Simulation summary

## SSeW (P$\bar{3}$m1)
GFN1-xTB (tight binding) results
cell volume per atom: 17.9 Å3/atom

## rhombohedral BiFeO$_3$ (R3c), biaxial ε$_∥$ = -3%, (10$\bar{1}$0) plane
PBE results
remark: not the ground state
cell volume per atom: 12.0 Å3/atom
experimental value: unstrained BiFeO3 (R3c): volume 12.47 Å³/atom (295 K, diffraction)

## AgGaTe$_2$ (I4/mcm)
MACE-MPA-0 (machine-learned potential) results
cell volume per atom: 27.0 Å3/atom
experimental value: AgGaTe2 (I-42d): volume 29.51 Å³/atom (diffraction)

## rock-salt LaAs (Fm-3m), +1.5% uniaxial strain along [110]
r2SCAN results
cell volume per atom: 30.0 Å3/atom
experimental value: unstrained LaAs (Fm-3m): volume 29.09 Å³/atom (diffraction)